{"formula": "hexagonal VTaB2 (vanadium tantalum boride)", "sg": "P-6m2", "xc": "DFT (PBEsol)", "electrical resistivity at 300 K [uOhm cm]": 21.9}
{"formula": "Ruddlesden-Popper Ba2ZrO4", "xc": "DFT (PBEsol)", "cell volume per atom [A^3/atom]": 16.6, "experiment": "volume = 17.16 Å³/atom (diffraction)"}
{"formula": "cubic InAs", "sg": "F-43m", "case": "at 3 GPa", "xc": "PET-OMAD-S (machine-learned potential)", "remark": "without LO-TO splitting", "ω_max(Γ) [cm^-1]": 223, "experiment": "InAs (zincblende, F-43m) at ambient pressure: highest zone-centre phonon = 217.4 cm⁻¹ (300 K, polarized micro-Raman)"}
{"formula": "TaRu2Al", "sg": "P4/mmm", "xc": "SevenNet-0 (machine-learned potential)", "remark": "without LO-TO splitting", "ω_max(Γ) [cm^-1]": 250}
{"formula": "tetragonal YScInN3 (yttrium scandium indium nitride)", "sg": "I4mm", "xc": "DFT (r2SCAN)", "harmonic mean of the directional hole effective masses [m_e]": 0.403}
{"formula": "Rb3AgBr4", "sg": "Pm-3m", "xc": "DFT (r2SCAN)", "remark": "doubtful", "harmonic mean of the directional hole effective masses [m_e]": 1.024}
{"formula": "trigonal TiNbN (titanium niobium nitride)", "sg": "P3m1", "xc": "DFT (PBE)", "cell volume per atom [A^3/atom]": 13.1}
{"formula": "L21 TiAu2In", "xc": "DFT (PBEsol)", "ΔE_f [eV/atom]": -0.34}